First-principles data

With r²SCAN+SOC, we obtain for monoclinic Cs2Al2As2S (C2/m) (at a pressure of 2 GPa) a volume of 27.9 Å³ per atom. Calculations on monoclinic Ba3Cd2Sb4 (C2/m) with PET-OMat-S (machine-learned potential) yield an energy of formation of -0.77 eV per atom. Calculations on monoclinic VNi (P2_1/m) (-1.6% uniaxial strain parallel to [010]) with r2SCAN yield a lowest optical phonon at the zone centre (negative if imaginary) of 137.4 cm⁻¹. Calculations on tetragonal Ti4NiAg (P4/mmm) (at the lattice parameters of Ti4NiCu) with PBEsol yield a lowest optical phonon at the zone centre (negative if imaginary) of 110.2 cm⁻¹. With r2SCAN, we obtain for Tl2PtBr4Cl2 (I4/mmm) (remark: doubtful) a hole mass (harmonic mean over directions) of 1.081 m_e. With LDA, we obtain for orthorhombic NaAgS (Cmme) a theoretical band gap of 2.01 eV. Calculations on tetragonal SrIr2In2 (I4/mmm) with BLYP yield a volume of 24.1 Å³ per atom. With HSE06, we obtain for triclinic Al6N2P2SbAs (P1) (remark: doubtful: it includes the strain energy of another functional's geometry) an energy of mixing from Al3NPSb and Al3NPAs in the Cm structure of 9.632 meV/atom. Calculations on monoclinic Ag3PdNi (P2/m) (at a pressure of 8 GPa) with r2SCAN yield a net moment of 0.10 μB per atom. Calculations on delafossite copper(I) gallium oxide ((10-10)-plane biaxial strain: -0.5%) with r²SCAN50 yield a theoretical band gap of 5.89 eV. When unstrained CuGaO2 (R-3m) is measured, the band gap is 2.55 eV (powder, optical absorption). With r2SCAN, we obtain for Mg2ScZn (P4mm) a volume of 20.4 Å³ per atom. With GFN1-xTB (tight binding), we obtain for orthorhombic InGa2N3 (Imm2) (at a pressure of 7.5 GPa) a volume of 13.2 Å³ per atom. Calculations on trigonal HfTa2C3 (P-3m1) with PBEsol (remark: doubtful) yield a density of states within about 0.4 eV of the Fermi level of 0.263 states/eV per atom. Calculations on cubic Na6OTe2 (Fm-3m) with PBEsol yield a Poisson's ratio (Hill average) of 0.264, a longitudinal speed of sound in a polycrystal of 3.371 km/s, a transverse speed of sound in a polycrystal of 1.909 km/s and an elastic Debye temperature of 217.6 K. With LDA, we obtain for MgNb2S6 (C2/m) (remark: doubtful: it includes the strain energy of another functional's geometry) an energy of formation of -0.91 eV per atom. Calculations on α-GeSe (Pnma) (+0.5% uniaxial strain along [010]) with HSE06 yield a theoretical band gap of 1.46 eV. When unstrained GeSe (Pnma) is measured, the band gap is 1.0 eV (single crystal, optical absorption). With PBEsol, we obtain for orthorhombic LaPd4Zn (Cmmm) ((100)-plane biaxial strain: -3%) a density of states within about 0.2 eV of the Fermi level of 0.366 states/eV per atom, an energy relative to the unstrained cell of 23.08 meV/atom and a mean in-plane stress, positive in tension of -7.145 GPa. With r2SCAN, we obtain for Sc2GaN3 (I4/mmm) a lowest optical phonon at the zone centre (negative if imaginary) of -55.38 cm⁻¹. With HSE06, we obtain for orthorhombic FeWB4 (Immm) a theoretical band gap of 0.00 eV. With r²SCAN+SOC, we obtain for monoclinic In2BAlSb4 (Pm) a theoretical band gap of 0.00 eV. Calculations on tetragonal ordered Ba0.5Sr0.5ZrO3 (I-42m) with vdW-DF3-opt1 (remark: doubtful: the cell and its end members may not have kept one structure) yield an energy of mixing from BaZrO3 and SrZrO3 in the I4/mcm structure of 8.179 meV/atom. Calculations on rhombohedral RbIrS2 (R3m) with PET-MAD-S 1.6 (machine-learned potential) yield a volume of 21.2 Å³ per atom. Calculations on hexagonal ZrCuAl (P6_3/mmc) with r2SCAN yield a density of states within about 0.2 eV of the Fermi level of 0.747 states/eV per atom, a Drude plasma energy (mean over directions) of 3.832 eV, a Drude plasma energy (in the basal plane) of 3.643 eV, a Drude plasma energy (along c) of 4.185 eV, a resistivity times mean free path, ρλ (mean over directions) of 13.67 10⁻¹⁶ Ω m² and a resistivity times mean free path, ρλ (in the basal plane) of 15.72 10⁻¹⁶ Ω m². Calculations on yavapaiite-type BaGeP2O8 (C2/m) with rev-vdW-DF2 yield a theoretical band gap of 4.45 eV.